DFT results

r2SCAN meta-GGA gives NaAlO2 (Pna21) a static dielectric constant ε0 of 5.5.
r2SCAN and r2SCAN+rVV10 predicts that Rb3Sc2Cl9 (R-3c) has a static dielectric constant ε0 of 7.2.
r2SCAN meta-GGA predicts that double perovskite Ba2MgTeO6 has a static dielectric constant ε0 of 14.3.
r2SCAN meta-GGA gives SrLuCuS3 (Cmcm) a static dielectric constant ε0 of 14.6.
PBEsol+U predicts that double perovskite Sr2NiMoO6 (I4/m) has a static dielectric constant ε0 of 22.6.
r2SCAN meta-GGA gives Nd2O2(O2) (C2/m) a static dielectric constant ε0 of 13.1.
r2SCAN meta-GGA gives Na5Dy4Si4O16F (I-4) a static dielectric constant ε0 of 11.3.
r2SCAN and PBEsol+U predicts that CaFeAsF (P4/nmm) has a static dielectric constant ε0 of 22.2.
r2SCAN and r2SCAN+rVV10 gives Rb2ZnBr4 (P21/c) a static dielectric constant ε0 of 6.2.
In the lab, BeAlSiO4(OH) (P21/c) shows a static permittivity of 6.64 (a mean over directions, by parallel-plate capacitance, on a single crystal). r2SCAN meta-GGA gives euclase (BeAlSiO4(OH)) a static dielectric constant ε0 of 6.5.
r2SCAN meta-GGA gives NASICON NaTi2(PO4)3 a static dielectric constant ε0 of 13.6.
As measured, AlPO4 (phase not stated) has a static permittivity of 3 (microwave dielectric ceramic). r2SCAN meta-GGA gives moganite-type AlPO4 a static dielectric constant ε0 of 4.5.
r2SCAN meta-GGA predicts that Sr2BiIn3O8 (R3m) has a static dielectric constant ε0 of 10.2.
r2SCAN and r2SCAN+rVV10 gives USb2O6 (C2/m) a static dielectric constant ε0 of 17.6.
In experiments on ZnTa2O6 (Pbcn), the static permittivity is 38 (ceramic, 298 K). r2SCAN meta-GGA gives ZnTa2O6 (P321) a static dielectric constant ε0 of 40.2.
r2SCAN+U and HSE06 predicts that FeCN2 (P63/mmc) has a static dielectric constant ε0 of 10.8.
In the lab, NbO2 (low-temperature phase (distorted rutile), I41/a) shows a static permittivity of 28 (in the basal plane, 298 K, IR reflectance oscillator fit). PBEsol+U gives NbO2 (P21/c) a static dielectric constant ε0 of 16.4.
r2SCAN and r2SCAN+rVV10 gives SnSeS (C2/m) a static dielectric constant ε0 of 13.8.
r2SCAN meta-GGA predicts that YAgF4 (P4/mmm) has a static dielectric constant ε0 of 8.7.
r2SCAN and r2SCAN+rVV10 gives RbSm2CuSe4 (Cmcm) a static dielectric constant ε0 of 14.6.
r2SCAN meta-GGA predicts that MgZnSnO4 (Imma) has a static dielectric constant ε0 of 9.4.
r2SCAN meta-GGA gives Mg2ZnO3 (Cmc21) a static dielectric constant ε0 of 6.5.
r2SCAN meta-GGA gives SrCa3Si2 (Pmc21) a static dielectric constant ε0 of 25.4.
Measurements on Bi2Se3 (rhombohedral tetradymite, R-3m) find a static permittivity of 113 (in the basal plane). r2SCAN and r2SCAN+rVV10 gives orthorhombic Bi2Se3 (Pnma) a static dielectric constant ε0 of 67.3.
r2SCAN meta-GGA predicts that Y2HfO5 (Cmcm) has a static dielectric constant ε0 of 11.5.
r2SCAN meta-GGA gives CaBi2O4 (C2/m) a static dielectric constant ε0 of 26.1.
r2SCAN and r2SCAN+rVV10 gives LaI3 (Cmcm) a static dielectric constant ε0 of 9.2.
r2SCAN and r2SCAN+rVV10 gives CsSbS2 (P21/c) a static dielectric constant ε0 of 16.6.
r2SCAN meta-GGA gives AgBiZrS4 (Imma) a static dielectric constant ε0 of 33.3.
r2SCAN meta-GGA gives SrGe2P2 (P42mc) a static dielectric constant ε0 of 19.5.
r2SCAN and r2SCAN+rVV10 gives AlGeTe3 (P-31m) a static dielectric constant ε0 of 14.1.
r2SCAN+U and HSE06 gives FeSiP3O11 (R-3c) a static dielectric constant ε0 of 6.3.